1. GeSc2SeTe3 [No. 44], ε_[001] = -1.5%, uniaxial: PET-OMAD-S (machine-learned potential) volume per atom 27 Å³/atom
2. Al3PAs2 [Imm2], at 6 GPa: GFN1-xTB (tight binding) volume per atom 20 Å³/atom
3. Mn3Rh4Si3 [No. 36]: DFT (PBE) volume per atom 14 Å³/atom
4. SnZrS4 [No. 164]: PBE+D3(BJ) volume per atom 22 Å³/atom
5. NbZr2O6 [No. 164], ε_biax = +1.2% in the (0001) plane: PET-OMat-S (machine-learned potential) volume per atom 11 Å³/atom
6. VO4 [No. 15]: rev-vdW-DF2 volume per atom 12 Å³/atom
7. Sc2Ge2Te5 [P-3m1]: rVV10 volume per atom 30 Å³/atom
8. ZrWSe4 [Pc]: GFN1-xTB (tight binding) (remark: doubtful: it relaxed to a cell whose proportions differ from the given one's by over 8%) volume per atom 21 Å³/atom
9. PbGeSi14 [P-42m]: PET-OMAD-S (machine-learned potential) volume per atom 21 Å³/atom
10. Bi2Te [No. 129]: PBE+D3(BJ) volume per atom 30 Å³/atom
11. ordered MoS1.75Se0.25 [No. 8], ε_biax = +1.6% in the (100) plane: GFN1-xTB (tight binding) (remark: doubtful: it relaxed to a cell whose proportions differ from the given one's by over 8%) volume per atom 19 Å³/atom
12. C15 ZrW2, ε_[111] = +2.4%, uniaxial: DFT (PBEsol) volume per atom 18 Å³/atom; vs experiment: unstrained ZrW2 (Fd-3m): volume 18.36 Å³/atom (diffraction)
13. NiFe [No. 166]: DFT (PBEsol) volume per atom 10 Å³/atom; vs experiment: NiFe (P4/mmm): volume 11.49 Å³/atom (diffraction)
14. ferroelectric LiTaO3, ε_biax = +1.2% in the (0001) plane: DFT (PBE) volume per atom 11 Å³/atom; vs experiment: unstrained LiTaO3 (R3c): volume 10.57 Å³/atom (293 K, diffraction)
15. TaSiC2 [No. 160]: PET-MAD-S 1.6 (machine-learned potential) volume per atom 12 Å³/atom
16. PtO [No. 131]: DFT (PBEsol) (remark: doubtful: two programs disagree under PBEsol) volume per atom 13 Å³/atom; vs experiment: volume 12.34 Å³/atom (diffraction)
17. ordered Ba0.5Sr0.5RuO3 [No. 38], ε_[001] = +0.5%, uniaxial: vdW-DF-cx volume per atom 13 Å³/atom
18. NaYZr2O6 [No. 38], 1.5 GPa: DFT (PBE) volume per atom 14 Å³/atom
19. ScInAlN3 [No. 156], ε_biax = -1% in the (0001) plane: DFT (PBEsol) volume per atom 11 Å³/atom
20. ordered In0.75Ga0.25P [No. 215], ε_[110] = -2.4%, uniaxial: DFT (PBEsol) volume per atom 24 Å³/atom
21. ordered Ga0.75Al0.25P0.25As0.75 [No. 8], ε_biax = +0.8% in the (010) plane: GFN1-xTB (tight binding) volume per atom 23 Å³/atom
22. CuAl3 [No. 123]: DFT (PBEsol) volume per atom 15 Å³/atom
23. ordered Hf0.25Zr0.75O2 [No. 15]: DFT (PBE) volume per atom 11 Å³/atom
24. ordered WS0.5Se1.5 [No. 10], ε_biax = +2% in the (001) plane: GFN1-xTB (tight binding) volume per atom 19 Å³/atom